CdZn3Se2Te2 [Pm, monoclinic], +2.4% biaxial strain in the (001) plane
functional: SevenNet-0 (machine-learned potential)
volume per atom: 28.7 Å³/atom

InAlO3 [R32, rhombohedral], +1% biaxial strain in the (0001) plane
functional: revPBE+D3(BJ)
remark: doubtful
hole effective mass (harmonic mean over directions): 1.875 mₑ

Sr3RuCrO7 [Amm2]
functional: PBE+U
theoretical E_CBM − E_VBM over the mesh k-points only (may exceed the true Eg, taken as 0 if below 0.1 eV): 0.00 eV

ZrWMo2N4 [P2/m, monoclinic], +1% biaxial strain in the (010) plane
functional: GGA-PBE
N(E) within ~0.2 eV of EF: 0.471 states/eV per atom
strain energy per atom: 4.366 meV/atom
average in-plane stress (σxx + σyy)/2 (tensile > 0): 6.349 GPa

wurtzite InSb [P63mc, hexagonal], started as Cmc21
functional: PBE+D4
volume per atom: 35.0 Å³/atom
experiment: InSb (F-43m): volume = 34.12 Å³/atom (diffraction)

KLuS2 [R-3m, rhombohedral]
functional: GGA-PBE
static εr: 12.5

InC [Fm-3m]
functional: GGA-PBEsol
volume per atom: 13.5 Å³/atom

Hf3Ti5N8 [Pmmm]
functional: GGA-PBE
heat of formation: -1.71 eV per atom